Sn2CSi5 in Cmm2; DFT-PBE; volume: 20.8 Å³ per atom
FeNi5 in P-3m1, No. 164, ε_[0001] = -1.2%, uniaxial; DFT-PBE; volume: 10.9 Å³ per atom
HfTa3C4 in C2/m, No. 12; DFT (r2SCAN); volume: 11.4 Å³ per atom
Ca2Hf2SiCl5 in Immm, No. 71; PET-OMAD-S (machine-learned potential); volume: 22.2 Å³ per atom
rocksalt YTe in Fm-3m, No. 225; PET-OMAD-S (machine-learned potential); volume: 27.9 Å³ per atom; vs expt.: volume 28.30 Å³/atom (diffraction)
Al2PAs in P3m1, at 1.5 GPa; DFT (LDA); volume: 20.8 Å³ per atom
InAl5 in C2/m, No. 12, ε_[001] = +4.5%, uniaxial; SevenNet-l3i5 (machine-learned potential); volume: 18.5 Å³ per atom
Al13Os4 in C2/m, No. 12, ε_[100] = -1.5%, uniaxial; PET-OMat-S (machine-learned potential); volume: 15.5 Å³ per atom